First-principles data

Ta3WRu2, (101) film, about 9 Å thick ({310} on the underlying cubic axes) by optB88-vdW → DOS near E$_{F}$ (about ±0.2 eV) 0.862 states/eV per atom
1T-NbS$_{2}$ in P-3m1, no. 164, Ge$_{\mathrm{Nb}}$, 1 out of 9 by r2SCAN+SOC → DOS near E$_{F}$ (about ±0.4 eV) 0.456 states/eV per atom
Hf3Zr2CN4 in R3m, neutral Hf vacancy (site 2 of 3), 30-atom cell, from the pure elements by r2SCAN+SOC (remark: doubtful: it includes the strain energy of another functional's geometry) → formation enthalpy 4.58 eV
Sb$_{2}$Se$_{2}$Te in R3m, no. 160, Ta$_{\mathrm{Sb}}$ (next to 6 Se), 1 out of 14 by rVV10 → ΔE$_{sub}$ 0.01 eV
Ag$_{4}$Au$_{4}$Pd in I4/mmm, no. 139 by EAM (force field) → volume 16.6 Å3/atom
LaAuSTe in Pbcm, neutral Au vacancy, 32-atom cell, from the pure elements by vdW-DF-cx (remark: doubtful: it includes the strain energy of another functional's geometry) → formation enthalpy 0.51 eV
CdHgSSe in P3m1, P substituting for S (next to 4 Cd), 1 in 9 by LDA (remark: doubtful: it includes the strain energy of another functional's geometry) → ΔE$_{sub}$ 2.32 eV
Ba2MgSn6 in P-3m1, (10-10) surface, 18.0 Å film by HISS → theoretical band gap E$_{g}$ 0.00 eV
AlAg$_{8}$ in I4/mmm, no. 139 by r2SCAN → volume 17.0 Å3/atom
La2MoO6 in I41/acd by HSE06 → theoretical widest DOS gap near the Fermi level E$_{F}$ 4.271 eV, theoretical electronic gap between occupied and empty levels 4.271 eV [experiment: optical gap 3.65 eV (at an unstated temperature, by reflection spectroscopy, on a powder)]
K3BP2 in C2/c by HSE06 → volume 29.3 Å3/atom [experiment: volume 29.20 Å³/atom (diffraction)]
Al$_{4}$NiCoRu$_{2}$ in P4/mmm, no. 123, neutral V$_{\mathrm{Ru}}$ (site 2 of 2), periodic cell with 32 atoms by r2SCAN (remark: doubtful: the average over energy may be far from the value at the Fermi level itself, and can even change the other way) → DOS near E$_{F}$ (about ±0.4 eV) 0.298 states/eV per atom